| formula | space group | case | theory | remark | result | experimental value |
|---|---|---|---|---|---|---|
| Ga₅N₄Sb | R3m, #160 | +1% biaxial strain in (0001), no Poisson relaxation | GFN1-xTB (tight binding) | - | ΔE vs. the undeformed cell 2.050 meV atom⁻¹; mean in-plane stress σ∥ (positive = tensile) 2.098 GPa | - |
| MgZn2O3 | P-3m1 | - | rigid-ion Morse (force field) | - | V/N 9.2 Å^3/atom | - |
| Mo₃W₂Ta₃ | Immm, #71 | uniaxially strained by +0.8% along [010] | r²SCAN | - | D(E) averaged from about 0.2 eV below to about 0.2 eV above EF 0.453 states/eV per atom; ΔE vs. the undeformed cell 0.865 meV atom⁻¹; axial stress under uniaxial loading (tensile positive) 2.189 GPa | - |
| LT-PtTiGe | - | applied [001]–[110] shear of +2.4% | GGA-PBEsol | doubtful | CBM effective mass 0.54 m_e | - |
| PdAu₄FeSb | P4/mmm, #123 | - | HSE | not the ground state | D(E) averaged from about 0.4 eV below to about 0.4 eV above EF 0.323 states/eV per atom; highest spin moment of any atom 3.574 μ_B | - |
| AgIr₈ | I4/mmm, #139 | - | r²SCAN | - | formation enthalpy 0.40 eV/atom | - |
| IrCo₃Mo₁₂ | Fm3̄, #202 | - | r²SCAN | - | V/N 14.7 Å^3/atom | - |
| YCoFeGe2 | I-4m2 | - | r²SCAN | - | ρ 7.411 g/cm^3; average nearest-neighbor distance ⟨dNN⟩ 2.465 angstrom; length of lattice vector a 3.982 angstrom; lattice parameter c 9.861 angstrom; mean Fe-site bond distance (CN = 4) 2.305 angstrom | - |
| Cu5Fe | Cmmm | - | HSE12s | - | D(E) averaged from about 0.2 eV below to about 0.2 eV above EF 0.239 states/eV per atom; spin polarisation of the electronic states near the Fermi level -5.31 %; highest spin moment of any atom 3.675 μ_B | - |
| Ba4SrO5 | I4/m | - | HSE | doubtful | CBM effective mass 0.51 m_e | - |
| antiperovskite SnBa₃O | - | (001) biaxial strain, ε = +3% | r2SCANh+SOC | - | V/N 34.0 Å^3/atom | unstrained SnBa3O (Pm-3m): volume = 32.34 Å³/atom (diffraction) |
| LiLa2AuO2Te2 | P-4m2 | - | MACE-MPA-0+D3(BJ) (machine-learned potential) | - | G_Hill 25.71 GPa; polycrystalline Young's modulus (Hill) 68.50 GPa; C11 126.7 GPa; C12 50.16 GPa; C13 50.49 GPa; C33 76.73 GPa | - |